Computed values

Compound	Symmetry	System	experimental value	Method	Remark	Result
PtFe3SiS2	R-3m	-	-	DFT (PBEsol)	-	electronic DOS in a window of about ±0.2 eV centered on the Fermi energy 0.850 states/eV per atom; spin polarisation in the vicinity of the Fermi level -31.63 %; largest local magnetic moment (spin contribution) 1.790 Bohr magnetons
SiC	#119	+2% (001) biaxial strain, out-of-plane dimension fixed	-	r2SCAN meta-GGA	-	electronic DOS in a window of about ±0.2 eV centered on the Fermi energy 0.256 states/eV per atom; direction-averaged in-plane stress σ<sub>ip</sub> (positive for tension) 6.128 GPa
GaInS<sub>2</sub>	#160	-2% equibiaxial strain in (0001)	-	PBE+D3(BJ)	-	lowest zone-center optical phonon frequency (negative if imaginary) 55.72 cm⁻¹
ZrTiSi2	Cmmm	-	-	DFT (PBEsol)	-	lowest zone-center optical phonon frequency (negative if imaginary) 72.90 cm⁻¹
CoNiSi4	R-3m	+1% biaxial strain in the (0001) plane	-	GFN1-xTB (tight binding)	-	strain energy E<sub>s</sub> 1.910 meV atom⁻¹; direction-averaged in-plane stress σ<sub>ip</sub> (positive for tension) 1.956 GPa
wurtzite GaAs	P63mc	-2.4% uniaxial strain along [1-100], other dimensions held	-	SevenNet-0 (machine-learned potential)	-	strain energy E<sub>s</sub> 4.099 meV atom⁻¹; uniaxial stress (tension positive) -2.324 GPa
Pb<sub>2</sub>SnLa	#123	-	-	DFT (PBEsol)	doubtful	average band velocity magnitude at E<sub>F</sub> 5.430 10⁵ m/s
GaInTe<sub>2</sub>	#23	-0.8% equibiaxial strain in (001)	-	DFT (PBE)	-	cell volume per atom 31.0 A^3/atom
Zn<sub>2</sub>CdMgO<sub>4</sub>	#5	Amm2 configuration	-	MACE-MPA-0 (machine-learned potential)	-	cell volume per atom 14.1 A^3/atom
TiCr<sub>2</sub>S<sub>4</sub>	#12	-2% axial strain in the [001] direction	-	DFT (PBEsol)	-	cell volume per atom 15.8 A^3/atom
TaBiBa<sub>2</sub>O<sub>6</sub>	#148	-	TaBiBa2O6 (R-3): band gap 3.2 eV (film, 40 nm, optical absorption)	HSEsol	-	theoretical minimum direct energy gap 3.543 eV
HfMgO<sub>3</sub>	#140	-	-	r2SCAN meta-GGA	-	m<sub>e</sub>* 0.35 m_0